Compound; Space group; Case; expt.; Functional; Remark; Result
Ba3Ta4O12; P4/mmm; -; -; r2SCAN; -; bulk modulus 205 GPa
W4O13; P1; -; -; HSE06; -; computed least direct gap 3.55 eV
Li4TaNb3O12; R3; -; -; r2SCAN; -; "density 5.34 g/cm³; energy above competing phases 1 meV/atom; cohesive energy 6.22 eV/atom"
(0001)-oriented Zn2NiRe2TeO14 surface; P-31c; -; -; r²SCAN+rVV10; -; "semilocal electron affinity 7.55 eV; semilocal ionisation energy 9.26 eV"
Li5Si2; R-3m; -; -; r²SCAN+rVV10; -; energy of formation -0.28 eV per atom
(010)-oriented Ti3Ge surface; Cmcm; -; -; r2SCAN; -; work function 3.86 eV
SrGe4O9; P321; -; -; HSE06; -; computed least direct gap 5.21 eV
(010)-oriented Sr3GeO surface; Pnma; -; -; r²SCAN+rVV10; may be polar; surface energy 1.00 J/m²
Ti2GeO6; P-1; -; -; r2SCAN; -; volume 13.4 Å³ per atom
Pa3HfCu2Au6; P6/mmm; -; -; r2SCAN; the magnetic order is undecided; net moment 0.27 μB per atom
TiZnSb; P4/nmm; -; -; r2SCAN; -; volume 19.1 Å³ per atom
FeSi; Pnma; -; FeSi (cubic, P213): density 6.21 g/cm³; r2SCAN; -; "density 5.79 g/cm³; energy above competing phases 99 meV/atom; cohesive energy 4.84 eV/atom; states at Fermi level 0.50 per eV per atom"
MgIn2S4; I-42m; -; MgIn2S4 (spinel, Fd-3m): density 4.132 g/cm³ (X-ray density); HSE06; -; "computed least direct gap 2.79 eV; density 3.54 g/cm³; energy above competing phases 24 meV/atom"
(10-1)-oriented La5W2O12 surface; C2/m; -; -; r²SCAN+U+rVV10; -; surface energy 1.29 J/m²
half-Heusler ZrIrSb; -; -; -; r2SCAN; -; "density 10.61 g/cm³; energy above competing phases -350 meV/atom; cohesive energy 6.21 eV/atom"
Zn3Al2Ge3As8; I-43m; -; -; r²SCAN+rVV10; -; net moment 0.00 μB per atom
AgTh2V3O12; I41/amd; -; -; r2SCAN; -; net moment 0.00 μB per atom
YCoGa; Pnma; (101) surface; -; r2SCAN; on (101), next to Co, Ga and Y; "barrier to splitting adsorbed N2 in r2SCAN 0.97 eV; transition-state energy for splitting N2 in r2SCAN -0.45 eV; energy of N2's fragments side by side in r2SCAN -1.95 eV"
SmCoGe2; Cmcm; -; -; r2SCAN; -; bulk modulus 114 GPa
Al3O4; P21/m; -; -; r²SCAN+rVV10; -; "density 3.42 g/cm³; energy above competing phases 112 meV/atom; cohesive energy 6.33 eV/atom; states at Fermi level 0.06 per eV per atom"
Sc8Pt24B; P63mc; -; -; r2SCAN; -; volume 15.6 Å³ per atom
Li3TaO4; I-43m; -; Li3TaO4 (alloy, Fm-3m): smallest direct gap 4.95 eV (diffuse reflectance); HSE06; -; "computed least direct gap 6.14 eV; density 5.94 g/cm³; energy above competing phases -19 meV/atom"
BaSrW2O8; I-4; -; -; r2SCAN; -; bulk modulus 68 GPa
(0001)-oriented Sc3Zr2Bi3 surface; P63/mcm; -; -; r2SCAN; on (0001), C next to Zr, H to Sc and Zr; energy of CH4's fragments side by side in r2SCAN -1.01 eV